Simulation summary

Formula & Symmetry & Method & Volume [Å³/atom] & observed \\
\hline
cubic ThO$_2$ & - & r2SCAN+D4 & 15 & volume = 14.57 Å³/atom (diffraction) \\
TlAsSe2 & P2_1/c, No. 14 & HSEsol & 27 & volume = 27.29 Å³/atom (293 K, diffraction) \\
cubic Ca$_3$Fe$_2$Si$_3$O$_{12}$ & Ia$\bar{3}$d & DFT (PBE) & 11 & volume = 10.94 Å³/atom (100 K, diffraction) \\
NdAlO$_3$ perovskite & R$\bar{3}$c & DFT-LDA & 10 & volume = 10.69 Å³/atom (diffraction) \\
diamond-cubic Ge & - & vdW-DF-cx & 23 & volume = 22.64 Å³/atom (298 K, diffraction) \\
tetragonal HgF & I4/mmm & MS2 & 18 & volume = 18.25 Å³/atom (diffraction) \\
tetragonal LiBa$_4$Ga$_5$Se$_{12}$ & P$\bar{4}$2$_1$c & r2SCAN+D4 & 28 & volume = 27.35 Å³/atom (93 K, diffraction) \\
tetragonal YNi$_2$B$_2$C & I4/mmm & HSEsol & 10 & - \\